Calculations on Cu3Co7 (#38) (+2% axial strain in the [010] direction) with DFT (PBEsol) yield a total magnetic moment per atom of 1.10 Bohr magnetons per atom.
With DFT (PBEsol), we obtain for Sn3CaBa2O9 (#164) an E_form of -2.25 eV per atom.
Calculations on Sc2InGa3N6 (Cm) with DFT (LDA) (remark: doubtful: it includes the strain energy of another functional's geometry) yield an E_form of -0.85 eV per atom.
With rev-vdW-DF2, we obtain for Mo2WNbS8 (#156) (remark: doubtful: it includes the strain energy of another functional's geometry) an E_form of -1.12 eV per atom.
Calculations on Ge2N2O (#36) with PBE0@PBE yield a calculated direct band gap of 4.867 eV.
As measured, TiSi (Pnma) has a = 6.55, b = 3.64, c = 4.99 Å (published cell of synthetic TiSi, on the paper's own axes). As measured, unstrained TiSi (Pnma) has a density of 4.21 g/cm³ (X-ray). Calculations on FeB-type TiSi (Pnma) (+3% biaxial strain in the (100) plane) with DFT (PBEsol) yield an a-axis length of 6.296 Å, a cell length b of 3.730 Å, a c lattice constant of 5.113 Å, a density of 4.202 g/cm^3, a mean nearest-neighbor separation of 2.511 Å and a shortest bond length from Si to its first coordination sphere of 2.439 Å.
With DFT (PBEsol), we obtain for Cd4ZnTe5 (Cm) (-1.5% biaxial strain in the (001) plane, other dimensions held) a mean nearest-neighbor separation of 2.704 Å, a shortest bond length from Zn to its first coordination sphere of 2.602 Å and a longest Zn bond length in the first coordination shell of 2.634 Å.
Calculations on Ni3Co3Fe2 (#69) with EAM (force field) yield a lowest optical-branch frequency at the BZ center (negative for an imaginary mode) of 106.8 cm-1.
Experiment gives GaTe0.5Se0.5 (alloy, monoclinic, C2/m) a band gap of 1.8 eV (nanostructure, photoluminescence). With HSE06@PBE, we obtain for Ga2TeSe (#156) a calculated band gap Eg of 1.03 eV.
Experiment gives SiC (R3m) a volume of 10.34 Å³/atom (51-layer polytype, diffraction). Calculations on 51R-SiC with SevenNet-0 (machine-learned potential) yield a mean atomic volume of 10.5 Å³ per atom.
Calculations on TiCl4 (P2/c) with PBE+D3(BJ) (remark: doubtful) yield a hole conductivity effective mass (directional harmonic mean) of 1.300 m₀.
With hybrid DFT (HSE06), we obtain for TiZrPb2O6 (#123) (initialized in the P4/mmm phase) a calculated band gap Eg of 2.89 eV.
Calculations on Ta2NbN3 (Imm2) with DFT (PBEsol) yield a density of states within about 0.4 eV of the Fermi energy of 0.082 states/eV per atom.
Calculations on Al2FeLaO6 (#225) with DFT (PBE) (remark: not the ground state; doubtful: it includes the strain energy of another functional's geometry) yield an E_form of -2.34 eV per atom.
Calculations on CuPr2O4 (#139) with DFT (r2SCAN) (remark: 4f moments left out) yield a total magnetic moment per atom of 0.01 Bohr magnetons per atom.
Calculations on GaIn4N3As2 (#160) with DFT (PBE) yield a mean atomic volume of 19.9 Å³ per atom.
Calculations on SnTiSrBaO6 (#82) with DFT (PBE) yield a mean atomic volume of 13.5 Å³ per atom.
Experiment gives Mn0.50Zn0.50 (alloy, β1, CsCl type, Pm-3m) an ordered moment of 3.4 μB (for Mn, canted, total Mn moment, neutron diffraction). Calculations on ZnMn (#221) with DFT (PBEsol) yield a density of states within about 0.2 eV of the Fermi energy of 0.514 states/eV per atom, an average electron speed at the Fermi level of 2.812 10⁵ m/s, a spin polarization near the Fermi level of -50.84 %, a maximum site-projected spin moment of 2.787 μ_B, a Drude plasma energy ħω_p averaged over directions of 4.036 eV and a direction-averaged resistivity scaling figure of merit (ρ0λ) of 14.54 10⁻¹⁶ Ω m².
With SevenNet-0 (machine-learned potential), we obtain for TaSbS5 (#107) (remark: doubtful: it relaxed to a cell whose proportions differ from the given one's by over 8%) a mean atomic volume of 37.5 Å³ per atom.
With DFT (PBE), we obtain for HfWO5 (I4mm) (on the lattice of TiWO5) a calculated direct band gap of 1.731 eV.
Calculations on a sheet of Sb2S3 (in-plane strain: +1.5%, biaxial) with HSE06@PBE yield an ionisation energy of 5.74 eV.
Calculations on hexagonal BaTiS3 (P63/mmc) (at 1.5 GPa) with DFT (PBE) yield a relative volume change of -3.182 %.
Calculations on Co3CdMg2O6 (#156) with PET-OMat-S (machine-learned potential) yield a modulus of rigidity (Hill average) of 69.53 GPa, a Young's modulus (Voigt–Reuss–Hill average) of 180.5 GPa, an elastic stiffness constant C11 of 247.0 GPa, an elastic stiffness constant C12 of 102.2 GPa, an elastic stiffness constant C13 of 95.82 GPa and an elastic stiffness constant C33 of 259.9 GPa.
In experiments on unstrained SnZnCu2S4 (I-4), a = 5.434, c = 10.856 Å (single crystal, stoichiometric). In experiments on unstrained SnZnCu2S4 (tetragonal, I-4), the density is 4.49 g/cm³. With DFT (PBEsol), we obtain for SnZnCu2S4 (#82) (+1% (001) biaxial strain) an a-axis length of 5.436 Å, a c lattice constant of 10.63 Å, a density of 4.646 g/cm^3, a mean nearest-neighbor separation of 2.312 Å, a shortest bond length from Cu to its first coordination sphere of 2.286 Å and a longest Cu bond length in the first coordination shell of 2.288 Å.
Calculations on SnMgO2 (#11) with DFT (LDA) yield a calculated direct band gap of 2.245 eV.
With DFT (LDA), we obtain for AlPbCuAs2 (#47) (remark: doubtful) a mean atomic volume of 24.8 Å³ per atom.
With DFT (PBEsol), we obtain for a sheet of BiSb5Se9 (+0.8% in-plane uniaxial strain perpendicular to the shortest lattice vector) a mean nearest-neighbor separation of 2.818 Å, a thickness d from the bottommost to the topmost atom of 6.846 Å, a shortest bond length from Se to its first coordination sphere of 2.754 Å, a longest Se bond length in the first coordination shell of 3.003 Å and a resulting in-plane strain in the transverse direction of -0.220 %.
With HSE03, we obtain for Ga2InP3 (#119) a calculated band gap Eg of 1.95 eV.
Calculations on V2CrNbTa2C4 (#6) with AM05 yield a mean atomic volume of 11.1 Å³ per atom.
Calculations on GeSi11C2 (R3m) (+1.2% biaxial strain in the (0001) plane) with DFT (PBEsol) yield a mean atomic volume of 17.6 Å³ per atom.
With optB88-vdW, we obtain for V2Ti (#227) (-1.5% axial strain in the [111] direction) a calculated band gap Eg of 0.00 eV.
With GW (G0W0@PBE), we obtain for α-quartz BeF2 (#152) a calculated band gap Eg of 12.93 eV.